{"formula": "AuLiGa", "sg": "F-43m", "case": "(110) surface, 14.9 Å film", "xc": "PBE+D3(BJ)", "remark": "doubtful: it includes the strain energy of another functional's geometry", "surface energy [J/m2]": 0.98}
{"formula": "Al₄CoIr", "sg": "P4/mmm, tetragonal", "case": "Vac_Ir× center, 24-atom cell", "xc": "LDA", "density of states within about 0.4 eV of the Fermi level [states/eV per atom]": 0.418}
{"formula": "Mo₃S₄Se₂", "sg": "Cm, monoclinic", "case": "freestanding sheet, 1 layer", "xc": "LDA", "remark": "doubtful: it includes the strain energy of another functional's geometry", "formation energy [eV/atom]": -0.90}
{"formula": "Se₅Ta₂", "sg": "Pmmn, orthorhombic", "xc": "HSE06@PBE", "calculated smallest direct gap [eV]": 1.683}
{"formula": "NbAs₂ (niobium diarsenide)", "sg": "C2/m, monoclinic", "lab value": "volume 18.01 Å³/atom (295 K, diffraction)", "xc": "PET-MAD-S 1.6 (machine-learned potential)", "volume [Å³/atom]": 18.4}
{"formula": "ordered In₀.₄Ga₀.₆P", "sg": "R3m, rhombohedral", "case": "Hg_In center (site 2 of 2), 25% Hg", "xc": "PBEsol", "remark": "doubtful: the k-mesh, or the interpolation on it, may be too coarse", "lattice constant a [Å]": 3.984, "lattice constant c [Å]": 48.54, "mean distance from the doped site to its 4 nearest neighbours [Å]": 2.524, "change in volume per atom [%]": 0.255}
{"formula": "ordered Cs₀.₂₅K₀.₇₅AgO", "sg": "Imm2, orthorhombic", "xc": "LDA", "highest zone-centre vibration of the computed cell [cm⁻¹]": 533.8, "energy of mixing from CsAgO and KAgO in the I4/mmm structure [meV/atom]": 22.32}
{"formula": "PdSi (palladium monosilicide)", "sg": "P2₁3, cubic", "case": "Ga_Si center, 1 in 16", "xc": "r2SCAN", "density of states within about 0.4 eV of the Fermi level [states/eV per atom]": 0.346}
{"formula": "GaS (gallium monosulfide)", "case": "Vac_Ga× center in a sheet, 36-atom cell", "xc": "LDA", "calculated widest gap near the Fermi level [eV]": 1.502, "calculated gap between filled and empty levels [eV]": 0.000}
{"formula": "diamond-cubic germanium", "lab value": "volume 22.64 Å³/atom (298 K, diffraction)", "xc": "LDA", "volume [Å³/atom]": 22.8}
{"formula": "C₄MoSi₃", "sg": "Cm, monoclinic", "case": "Si_C× center (site 8 of 8), 32-atom cell, from the pure elements", "xc": "PBE", "formation energy [eV]": 3.15}
{"formula": "BaCdO₄Pb", "sg": "I4mm, tetragonal", "xc": "SevenNet-l3i5 (machine-learned potential)", "remark": "doubtful: the cell and its end members may not have kept one structure", "energy of mixing from Ba2PbO4 and Cd2PbO4 in the I4/mmm structure [meV/atom]": 15.58}
{"formula": "LuNi4As2", "sg": "P42/mnm", "case": "(001) surface, 5.6 Å film", "xc": "PBEsol", "work function [eV]": 4.35}
{"formula": "Li₂Si(112̄0)", "sg": "R3̄m, rhombohedral", "case": "6.5 Å film", "xc": "MACE-MPA-0 (machine-learned potential)", "surface energy [J/m2]": 0.63}
{"formula": "BN (boron nitride)", "sg": "P6̄m2, hexagonal", "case": "freestanding sheet, 4 layers", "xc": "rVV10", "cleavage energy [J/m2]": 0.47}
{"formula": "CHf₂N₄NbTa₂", "sg": "Cm, monoclinic", "xc": "PET-OMat-S (machine-learned potential)", "remark": "doubtful: the cell and its end members may not have kept one structure", "energy of mixing from Hf2Nb3CN4 and Hf2Ta3CN4 in the Cm structure [meV/atom]": -10.06}
{"formula": "AlAs₆In₅", "sg": "Cm, monoclinic", "xc": "r2SCAN", "calculated widest gap near the Fermi level [eV]": 0.402, "calculated gap between filled and empty levels [eV]": 0.402}
{"formula": "bcc elemental iron(0 0 1)", "case": "12.9 Å film", "lab value": "work function 4.68 eV (bcc, single crystal, (001) face)", "xc": "PBEsol", "work function [eV]": 4.05}
{"formula": "rock-salt scandium monocarbide", "case": "Hᵢ× center, 54-atom cell", "xc": "r2SCAN", "density of states within about 0.4 eV of the Fermi level [states/eV per atom]": 0.661}
{"formula": "NaO₄TiW", "case": "Vac_Na× center in a sheet, 28-atom cell, from the pure elements", "xc": "PBEsol", "formation energy [eV]": 0.07}
{"formula": "MgZn2As2P4", "sg": "P-42m", "case": "neutral As-on-Mg antisite, 36-atom cell, from the pure elements", "xc": "PBEsol", "remark": "doubtful: it includes the strain energy of another functional's geometry", "formation energy [eV]": 1.68}
{"formula": "CoO₂Pt", "sg": "R3̄m, rhombohedral", "case": "Vac_O× center, 28-atom cell, from the pure elements", "xc": "PBE", "remark": "doubtful: it includes the strain energy of another functional's geometry", "formation energy [eV]": 2.88}
{"formula": "ordered Ta₀.₅Nb₀.₅C(1 1 0)", "sg": "P4/mmm, tetragonal", "case": "8.9 Å film", "xc": "MACE-MPA-0 (machine-learned potential)", "surface energy [J/m2]": 1.74}
{"formula": "SnPtSe4", "sg": "Imma", "case": "(110) surface, 10.9 Å film", "xc": "HSE06@PBE", "calculated band gap [eV]": 0.91}